Within DFT-PBEsol, trigonal CuPtSn₂ in P3̄m1 (+1.6% (0001) biaxial strain) is found to have a volume per atom of 20 Å³/atom.

monoclinic ordered W₀.₅Mo₀.₅O₃ in P2₁ (+1% (001) biaxial strain) was studied in DFT-PBE, where its strain-induced change in total energy equals 0.904 meV atom⁻¹ and its avg. in-plane stress (+ = tension) equals 1.060 GPa.

rhombohedral Sb in R3̄m was studied in MACE-MPA-0 (machine-learned potential) (remark: without LO-TO splitting), where its ω_max(Γ) equals 163 cm^-1. Experiment gives it a highest zone-centre phonon of 149.2 cm⁻¹ (rhombohedral beta-phase (grey arsenic type), Raman spectroscopy).

Within MACE-MPA-0 (machine-learned potential), orthorhombic AgCuSn₈ in C222 is found to have a frequency of the lowest Γ-point optical mode (negative values denote imaginary frequencies) of 15.52 cm^-1.

Within hybrid DFT (HSE06), rhombohedral BiLa₂O₆Ti in R3 (pressure: 4 GPa) is found to have a net magnetic moment μ of 0.1 μB per atom.

Within SevenNet-0 (machine-learned potential), rhombohedral F₆PbSi in R3̄ (-1% (101̄0) biaxial strain) is found to have a volume per atom of 15 Å³/atom.

Within DFT-PBE, rhombohedral La₄O₁₂Zr₃ in R3̄ (+0.8% (101̄0) biaxial strain) is found to have an electron band mass of 1.65 mₑ.

Within DFT-PBE, rhombohedral KLiNb₂O₆ in R3 is found to have a unit-cell parameter a of 5.647 Å, a lattice parameter c of 14.23 Å, a density ρ of 4.157 g/cm³ and a ⟨dNN⟩ of 1.983 Å.

Within MS2, tetragonal Ba₂NbO₆V in P4/mmm (+1.5% axial strain along [001] at fixed cross-section) is found to have a spin polarization around the Fermi energy of 83.61 %.

Within PET-MAD-S 1.6+D3(BJ) (machine-learned potential), hexagonal ordered GaSe₀.₇₅S₀.₂₅ in P6̄m2 is found to have a volume per atom of 24 Å³/atom.

tetragonal Ba₂F₃H₃Na₂ in P4̄m2 (pressure: 12 GPa) was studied in DFT-PBEsol, where its volume per atom equals 12 Å³/atom.

rhombohedral ordered AlP₀.₅As₀.₅ in R3m (+2.4% (0001) biaxial strain) was studied in GW (G₀W₀@PBE), where its theoretical Eg equals 2.0 eV.

Within DFT-PBEsol, monoclinic ordered AgCl₀.₈Br₀.₂ in C2/m is found to have a frequency of the lowest Γ-point optical mode (negative values denote imaginary frequencies) of 32.45 cm^-1.

rhombohedral ordered AlSe₀.₅S₀.₅ in R3m was studied in PBE+D3(BJ), where its theoretical direct gap Eg,dir equals 2.423 eV.

Within DFT-PBE, tetragonal Al₃PSb₂ in I4/mmm is found to have a density ρ of 4.568 g/cm³, a ⟨dNN⟩ of 2.605 Å, a unit-cell parameter a of 3.895 Å, a lattice parameter c of 17.04 Å and an average distance from the Al site to its 6 nearest neighbors of 2.801 Å.

tetragonal BaHf₂O₆Sr in P4/mmm (+2% uniaxial strain parallel to [010]) was studied in DFT-PBE, where its strain-induced change in total energy equals 4.090 meV atom⁻¹ and its applied uniaxial stress (σ > 0 for tension) equals 4.676 GPa.